Simulation summary

GGA-PBEsol predicts that rock salt YSb (Fm3̄m) has a calculated E_gap of 0.00 eV.
r²SCAN predicts that monoclinic Hg₅Sr (C2/m) has a mass density of 11.43 g/cc, a signed distance to the hull of all other phases (positive above) of -7 meV atom⁻¹, a cohesive energy of the solid of 1.02 eV per atom and a DOS at E_F of 0.37 per eV per atom.
r2SCAN with spin-orbit coupling in second variation predicts that Mn2CoGe (Imm2) has an orbital contribution μ_L to the moment of the most magnetic atom in r²SCAN of 0.011 Bohr magnetons.
r2SCAN+U predicts that orthorhombic Mn₂Mg₁₁O₁₃ (Immm) has a largest atomic magnetic moment of 4.15 Bohr magnetons, a μ_0M_s of 0.00 T and an energy advantage of parallel spin alignment over the best alternative arrangement of -51 meV per magnetic atom.
HSE predicts that tetragonal In₂AgAsSe₂ (I4̄m2) has a calculated minimum direct band gap of 0.54 eV and a calculated E_g^SOC of 0.45 eV.
diffusion Monte Carlo on cohesion (with LDA's fixed nodes) predicts that rhombohedral LiC₃O₃N₃H₃Cl (R3m) has a DMC atomization energy per atom of 4.85 eV per atom.
r²SCAN predicts that the (100) surface of Ti5Pd4P4 (I4/m) has a surface energy of 1.65 J m-2.
r2SCAN+U predicts that MgFe2Cr3O8 (R3m) has a shear modulus of elasticity of 70 GPa and an E-modulus of 186 GPa.
r²SCAN predicts that tetragonal Au₇Mn (I4/mmm) has a shear modulus of elasticity of 27 GPa and an E-modulus of 76 GPa.
r²SCAN gives Fe2Be (I4/mcm) a mass density of 6.55 g/cc, a signed distance to the hull of all other phases (positive above) of 57 meV atom⁻¹, a cohesive energy of the solid of 4.44 eV per atom and a DOS at E_F of 0.50 per eV per atom.
r²SCAN predicts that the (211) surface of Cu2MnAl Heusler alloy (Fm-3m) has an electron work function of 4.29 eV.
diffusion Monte Carlo on cohesion (with LDA's fixed nodes) predicts that monoclinic ScYSrTe₄ (P2/m) has a DMC atomization energy per atom of 4.53 eV per atom.
r2SCANh predicts that tetragonal NiBi₂O₆ (P4₂/mnm) (remark: the magnetic order is undecided) has a largest atomic magnetic moment of 1.68 Bohr magnetons and a μ_0M_s of 0.00 T.
diffusion Monte Carlo on cohesion (with LDA's fixed nodes, against r2SCAN) gives Li2O (Fm-3m) a diffusion Monte Carlo correction to the cohesive energy of 0.03 eV per atom.
r²SCAN predicts that the (010) facet of orthorhombic CoCaSi₂ (Cmcm) (no spin) has a surface energy of 1.15 J m-2.
r²SCAN gives orthorhombic Co₅FeMn₆ (Immm) a ΔE_f of -0.09 eV per atom.
r2SCAN+U gives NaGe2VO6 (C2/c) a mass density of 4.52 g/cc and a signed distance to the hull of all other phases (positive above) of -21 meV atom⁻¹.
r²SCAN gives tetragonal Al₄CoFe₂ (I4/mmm) a total magnetic moment per atom of 0.31 μB/atom.
r2SCAN+rVV10 gives triclinic YNaCl₄ (P1̄) a mass density of 2.89 g/cc, a signed distance to the hull of all other phases (positive above) of -2 meV atom⁻¹ and a cohesive energy of the solid of 4.29 eV per atom.
r²SCAN gives Co2VAl (Fm-3m) a total magnetic moment per atom of 0.50 μB/atom. Experiment gives it a saturation moment per atom of 0.4875 μB.
HSE gives R-Nb2O5 (C2/m) a calculated minimum direct band gap of 4.54 eV, a mass density of 4.53 g/cc and a signed distance to the hull of all other phases (positive above) of -74 meV atom⁻¹. As measured, Nb2O5 (orthorhombic, Pbam) has a band gap of 3.5 eV. As measured, Nb2O5 (phase not stated) has a density of 4.47 g/cm³.
HSE gives orthorhombic Ag₄Sb₂O₅ (Pnna) a calculated E_gap of 2.82 eV.
r²SCAN gives the (310) facet of tetragonal Ga₃Ta₅ (I4/mcm) a surface energy of 2.53 J m-2.
r²SCAN predicts that orthorhombic Sr₂Tl₂O₅ (Cmc2₁) has a calculated E_gap of 1.44 eV.